Computed values

1. Li2CaVF8 in I-4: PBE+U total magnetic moment per atom 0.1 μ_B/atom
2. wurtzite gallium mononitride, under biaxial strain of +2% in the (0001) plane: GFN1-xTB (tight binding) volume per atom 13 Å3/atom; vs measured: unstrained GaN (P63mc): volume = 11.52 Å³/atom (diffraction)
3. PdAuAg2 in Pmm2, -1% biaxial strain in the (001) plane: PBE (remark: doubtful: the k-mesh, or the interpolation on it, may be too coarse) DOS within ~0.2 eV of E$_{F}$ 0.303 states/eV per atom, Fermi-surface average of v$_{F}$ 9.298 10⁵ m/s
4. VAl intermetallic in P$\bar{6}$m2, under biaxial strain of +4.5% in the (0001) plane: PBEsol volume per atom 15 Å3/atom
5. wurtzite aluminium nitride in P6$_{3}$mc: PBE c$_{33}$ 352.1 GPa, c$_{44}$ 111.5 GPa, Poisson's ratio (Voigt–Reuss–Hill average) 0.242, empirically predicted hardness H$_{V}$ 18.19 GPa, v$_{L}$ (polycrystal) 10.52 km s⁻¹, S-wave velocity of the polycrystalline material 6.139 km s⁻¹; vs measured: C33 = 395 GPa (wurtzite), C44 = 120 GPa (wurtzite, 300 K), Poisson's ratio = 0.25 (hexagonal, ceramic), Vickers hardness = 12 GPa (ceramic, hot-pressed), longitudinal speed of sound = 10.72 km/s (ceramic, hot pressed, 1% porosity), transverse speed of sound = 6.396 km/s (single crystal, average of measured single-crystal elastic constants)
6. rutile SnO2 in P42/mnm, +1.2% shear strain between [100] and [001]: PBEsol E$_{strained}$ − E$_{unstrained}$ 0.493 meV atom⁻¹, tangential stress 1.069 GPa
7. PbSnS$_{3}$ (lead tin sulfide) in R3m: r2SCAN+rVV10 volume per atom 25 Å3/atom
8. 51R-carborundum, uniaxial strain ∥ [0001]: +1.5%, transverse dimensions constant: PBEsol electron band mass 0.49 mₑ; vs measured: unstrained SiC (phase not stated): electron mass = 0.6 m_e (mean value)
9. LiBiTi$_{2}$O$_{6}$ (lithium bismuth titanium oxide) in R3, under biaxial strain of +1% in the (0001) plane: r²SCAN ε$_{zz}$ (z normal to the (0001) plane) -0.451 %
10. VSn$_{2}$S$_{6}$ (vanadium tin sulfide) in P$\bar{3}$m1, -3% [11$\bar{2}$0] uniaxial strain: PBE+D3(BJ) unit cell dimension a 3.539 Å, c-axis lattice parameter 17.17 Å, density 4.370 g/cm³, average nearest-neighbour interatomic distance 2.489 Å, shortest S nearest-neighbour distance 2.403 Å, maximum first-shell S–neighbour separation r$_{max}$ 2.558 Å
11. SnSi$_{6}$C$_{7}$ in R3m: GFN1-xTB (tight binding) harmonic mean of the directional hole effective masses 1.662 mₑ
12. B2 caesium hydride: GW (G₀W₀@PBE) calculated band gap 4.4 eV; vs measured: CsH (Fm-3m): band gap = 4.4 eV (at zero pressure)
13. Bi$_{2}$RuAlO$_{6}$ (bismuth ruthenium aluminum oxide) in R$\bar{3}$: rSCAN total magnetic moment per atom 0.1 μ_B/atom
14. WMoCSi in P3m1: PBE DOS within ~0.2 eV of E$_{F}$ 0.344 states/eV per atom, Fermi-surface average of v$_{F}$ 4.440 10⁵ m/s
15. rock salt cadmium monosulfide: PBEsol volume per atom 20 Å3/atom; vs measured: CdS (F-43m): volume = 24.81 Å³/atom (diffraction)
16. Hf$_{2}$P (hafnium phosphide) in P$\bar{6}$2m, in the unit cell of Ti$_{2}$P: RPBE DOS within ~0.2 eV of E$_{F}$ 0.520 states/eV per atom
17. Nb$_{3}$VO$_{8}$ (niobium vanadium oxide) in P2/m, under biaxial strain of -1.5% in the (001) plane: PBE calculated band gap 0.0 eV
18. Y$_{2}$TaNbO$_{8}$ (yttrium tantalum niobium oxide) in C2, uniaxial strain ∥ [001]: +1.5%, transverse dimensions constant: r²SCAN harmonic mean of the directional hole effective masses 1.755 mₑ
19. NdLaTe$_{6}$ (neodymium lanthanum telluride), nanosheet: LDA (remark: doubtful) work function φ 5.3 eV
20. Hg$_{2}$HfSe$_{4}$ (mercury hafnium selenide) in I$\bar{4}$: PET-OMAD-S (machine-learned potential) compression modulus 24 GPa
21. ruthenia in P4$_{2}$/mnm: PBEsol E$_{form}$ -1.1 eV per atom; vs measured: formation enthalpy = -72.8 kcal/mol (298 K)
22. CoAl$_{6}$ intermetallic in I4/mmm: PET-OMat-S (machine-learned potential) E$_{form}$ -0.2 eV per atom
23. Sc$_{2}$BiAlO$_{6}$ (scandium bismuth aluminum oxide) in R3, shear strain of +6.75% between the [11$\bar{2}$0] and [0001] directions: r2SCANh calculated band gap 3.6 eV
24. LaB6 in Pm-3m: rev-vdW-DF2 volume per atom 10 Å3/atom; vs measured: volume = 10.26 Å³/atom (diffraction)